{"formula": "Pd4Pt3Cu4", "sg": "C2/m", "xc": "r²SCAN", "volume [Å³/atom]": 14}
{"formula": "CsTaB2O6", "sg": "Pmn2_1", "xc": "HSE06", "volume [Å³/atom]": 15, "measured": "volume = 14.41 Å³/atom (diffraction)"}
{"formula": "Ti3Ta3Se8", "sg": "P-6", "xc": "r²SCAN+rVV10", "volume [Å³/atom]": 21}
{"formula": "Mn2VF6", "sg": "C2/m", "xc": "r²SCAN", "volume [Å³/atom]": 13}
{"formula": "RbSmS2", "sg": "R-3m", "xc": "r²SCAN+rVV10", "volume [Å³/atom]": 28, "measured": "volume = 28.34 Å³/atom (293 K, diffraction)"}
{"formula": "La2MgSn2", "sg": "P4/mbm", "xc": "PBE", "volume [Å³/atom]": 30}
{"formula": "ZrMnAl", "sg": "P6_3/mmc", "xc": "r²SCAN", "volume [Å³/atom]": 18}
{"formula": "LiSr2Ir3", "sg": "R-3m", "xc": "r²SCAN", "volume [Å³/atom]": 19}